Calculated properties

MnPdCuGa (space group F4̄3m); r2SCAN; local magnetic moment on Mn 3.98 μ_B; local magnetic moment on Pd 0.13 μ_B; local magnetic moment on Cu 0.04 μ_B; local magnetic moment on Ga -0.05 μ_B
Ta₂Ni₃Al (space group P6₃/mmc); r2SCAN; local magnetic moment on Ta 0.45 μ_B; local magnetic moment on Ni 0.39 μ_B
Co₈Au (space group I4/mmm); r2SCAN; local magnetic moment on Au 0.08 μ_B
Rb₂UZr₂Se₆ (space group C2/m); r2SCAN+rVV10; local magnetic moment on U 2.42 μ_B; local magnetic moment on Zr 0.28 μ_B
Pd₆PtAg₂ (space group C2/m); r2SCAN; local magnetic moment on Pt 0.43 μ_B
Fr₂NaPuI₆ (space group Fm3̄m); r2SCAN+U; local magnetic moment on Pu 4.91 μ_B
CoIr (space group P6̄m2); r2SCAN; local magnetic moment on Co 2.16 μ_B; local magnetic moment on Ir 0.58 μ_B
NiFe(BO₃)₂ (space group R3̄); r2SCAN+U; local magnetic moment on Ni 1.52 μ_B; local magnetic moment on Fe 3.93 μ_B
Ba₂Zn₅In₃ (space group P4̄m2); r2SCAN; local magnetic moment on Ba 0.04 μ_B
ZrIrP (space group P6̄2m); r2SCAN; local magnetic moment on Ir 0.07 μ_B
Na₃Ce₃PaS₈ (space group R3̄m); r2SCAN+rVV10; local magnetic moment on Ce 1.00 μ_B; local magnetic moment on Pa 0.86 μ_B
Zr₂TiCo₃ (space group Imma); r2SCAN; local magnetic moment on Ti -0.32 μ_B
RbPuOsO6 (space group Imma); r2SCAN; local magnetic moment on Pu 2.84 μ_B
Cs₃Pb₂US₆ (space group C2/m); r2SCAN+rVV10; local magnetic moment on U 1.21 μ_B
LiMgPdSn-type MnFeCoSi; r2SCAN; local magnetic moment on Mn 2.82 μ_B; local magnetic moment on Fe 0.38 μ_B; local magnetic moment on Co 1.00 μ_B; local magnetic moment on Si -0.05 μ_B; vs experimental value: ordered moment = 2.22 μB (polycrystal, for Mn, 295 K, XMCD sum rules), ordered moment = 0.72 μB (polycrystal, for Fe, 295 K, XMCD sum rules), ordered moment = 0.88 μB (polycrystal, for Co, 295 K, XMCD sum rules)
RbTl2PuBr6 (space group P21/c); r2SCAN+U; local magnetic moment on Pu 4.81 μ_B
NiMn₁₅O₃₂ (space group R3̄m); r2SCAN+U; local magnetic moment on Ni 0.19 μ_B
SrVRh2 (space group P4/mmm); r2SCAN; local magnetic moment on V 0.64 μ_B; local magnetic moment on Rh -0.04 μ_B
La₂Ni₁₅Ag₂ (space group R3̄m); r2SCAN; local magnetic moment on La -0.10 μ_B
TiV5Mn4 (space group P4/mmm); r2SCAN; local magnetic moment on Ti 0.03 μ_B
Ag₂PbAuBr₈ (space group P2/m); r2SCAN+rVV10; local magnetic moment on Ag 0.16 μ_B; local magnetic moment on Au 0.08 μ_B
WFeCo (space group Imma); r2SCAN; local magnetic moment on W 0.04 μ_B; local magnetic moment on Fe 2.52 μ_B; local magnetic moment on Co 1.66 μ_B
TaNi₉As₂ (space group P4/mmm); r2SCAN; local magnetic moment on As 0.06 μ_B
CrNi₁₂Ge₃ (space group P4/mmm); r2SCAN; local magnetic moment on Cr 2.27 μ_B
Tl₂MnTi₂S₆ (space group C2/m); r2SCAN; local magnetic moment on Mn 4.21 μ_B; local magnetic moment on Ti 0.15 μ_B
CrFeNi (space group I4mm); r2SCAN; local magnetic moment on Cr -2.39 μ_B; local magnetic moment on Fe 2.99 μ_B; local magnetic moment on Ni -0.37 μ_B
FePt8Ga2 (space group C2/m); r2SCAN; local magnetic moment on Fe 3.47 μ_B
CsPu₂Br₆ (space group C2/m); r2SCAN+rVV10; local magnetic moment on Pu 5.18 μ_B
BaCuRuO₅ (space group P1̄); r2SCAN; local magnetic moment on Cu -0.46 μ_B
UFeGeN (space group P4/nmm); r2SCAN; local magnetic moment on U 1.20 μ_B; local magnetic moment on Fe 2.75 μ_B; local magnetic moment on Ge -0.12 μ_B; local magnetic moment on N -0.12 μ_B
VMn₂Rh₃ (space group Pmmm); r2SCAN; local magnetic moment on V 0.56 μ_B
CeReH₉ (space group P6₃/mmc); r2SCAN; local magnetic moment on Ce 1.28 μ_B; local magnetic moment on Re 0.12 μ_B